With SCAN+rVV10, we obtain for HfAuZn2 [Fm-3m] a density of states within about 0.2 eV of the Fermi level of 0.512 states/eV per atom and a mean Fermi velocity of 4.547 10⁵ m/s. Calculations on RbKNb2O6 [I4mm] with TM yield a formation energy of -2.61 eV per atom. Calculations on Pb6CdSe7 [I4/mmm] (-1% biaxial strain in the (110) plane) with r2SCAN yield an energy relative to the unstrained cell of 2.411 meV/atom and a mean in-plane stress, positive in tension of -1.393 GPa. In the lab, unstrained ZnS (10-layer polytype, P63mc) shows a volume of 19.76 Å³/atom (diffraction). With PBEsol, we obtain for 10H-ZnS ((0001) in-plane biaxial strain of -1.6%) a volume of 18.8 Å³ per atom. Calculations on Zr6ScGa2N3 [C2/m] with r2SCAN (remark: without LO-TO splitting) yield a highest zone-center phonon of 520 cm⁻¹. With PET-OMAD-S+D3(BJ) (machine-learned potential), we obtain for LiAgGa2Te4 [I-42m] a shear modulus (Hill average) of 14.02 GPa, a Young's modulus (Hill average) of 37.82 GPa, an elastic constant C11 of 53.97 GPa, an elastic constant C12 of 34.92 GPa, an elastic constant C13 of 35.70 GPa and an elastic constant C33 of 54.09 GPa. With LDA, we obtain for CaP2 [P21/m] (at the lattice parameters of CaAs2) a theoretical band gap of 0.00 eV. Calculations on BaAuAgGe2 [I-4m2] with PET-OMat-S (machine-learned potential) yield an elastic constant C44 of 36.66 GPa, a Poisson's ratio (Hill average) of 0.296, a longitudinal speed of sound in a polycrystal of 3.412 km/s, a transverse speed of sound in a polycrystal of 1.836 km/s and an elastic Debye temperature of 212.8 K. Calculations on In5AlP4Sb2 [P3m1] (-0.75% uniaxial strain along [1-100]) with PBEsol yield a lowest optical phonon at the zone centre (negative if imaginary) of 24.00 cm⁻¹. Calculations on ordered Ge0.625Si0.375 [Pm] with Tersoff (force field) (remark: without LO-TO splitting) yield a highest zone-center phonon of 445 cm⁻¹. With PET-MAD-S 1.6 (machine-learned potential), we obtain for NbCuZn [P-6m2] a shear modulus (Hill average) of 58.08 GPa, a Young's modulus (Hill average) of 153.1 GPa, an elastic constant C11 of 228.5 GPa, an elastic constant C12 of 90.07 GPa, an elastic constant C13 of 112.0 GPa and an elastic constant C33 of 179.7 GPa. Calculations on Ca2Rh3Ni [R-3m] (uniaxial [1-100] strain of +2%, laterally clamped) with PBEsol yield a density of states within about 0.2 eV of the Fermi level of 0.920 states/eV per atom, an energy relative to the unstrained cell of 4.344 meV/atom and a uniaxial stress, positive in tension of 4.105 GPa. Measurements on unstrained PbTe (Fm-3m) find a volume of 33.36 Å³/atom (120 K, diffraction). With WC, we obtain for rock-salt PbTe (uniaxial [110] strain of +1.5%) a volume of 34.1 Å³ per atom. With DSH, we obtain for PbMg3SeTe3 [P3m1] (at the lattice parameters of HgMg3SeTe3) a theoretical smallest direct gap of 2.509 eV. When NiAl3 (ε, Pnma) is measured, the density is 3.95 g/cm³. Calculations on NiAl3 [Pmmm] with r2SCAN yield a lattice constant a of 2.775 Å, a lattice constant b of 3.621 Å, a lattice constant c of 5.483 Å, a density of 4.207 g/cm³ and a mean distance to the nearest neighbour of 2.612 Å. Calculations on ZnAlPTe [R3m] with OFR2 yield an electron effective mass of 0.35 electron masses.